monoclinic TlGaSe2 (space group C2/c) by PBE (remark: it relaxed far from the starting structure) -> enthalpy of formation -0.58 eV/atom
rhombohedral perovskite LaAlO$_3$ by MS2 -> enthalpy of formation -3.45 eV/atom; vs experimental value: formation enthalpy -1801.6 kJ/mol (perovskite, 298 K)
monoclinic AuTeI (space group P2$_1$/c, No. 14) by AM05 (remark: it relaxed far from the starting structure) -> volume per atom 55.0 Å^3/atom; vs experimental value: volume 32.36 Å³/atom (diffraction)
triclinic CuWO$_4$ (space group P$\bar{1}$, No. 2) by PBE0 -> calculated band gap 4.34 eV; vs experimental value: band gap 2.3 eV
monoclinic Ga$_2$Se$_3$ by optB88-vdW -> enthalpy of formation -0.58 eV/atom; vs experimental value: Ga2Se3 (phase not stated): formation enthalpy -405.85 kJ/mol (298 K)
monoclinic Zn$_2$MoO$_4$(TeO$_3$) (space group P2$_1$, No. 4) by r2SCAN -> calculated band gap 3.82 eV
pyrite-type NiS$_2$ (space group Pa$\bar{3}$, No. 205) by BEEF-vdW -> isotropic modulus of rigidity 48.7 GPa, effective isotropic Young modulus Y 122 GPa, isotropic transverse contraction ratio 0.250, elastic tensor component C$_{11}$ 137 GPa, elastic tensor component C$_{12}$ 53.2 GPa, elastic tensor component C$_{13}$ 53.2 GPa
vulcanite CuTe (space group Pmmn) by vdW-DF2 -> v$_L$ 2.15 km/s, shear-wave speed 1.07 km/s, Debye temperature T$_D$ 111 K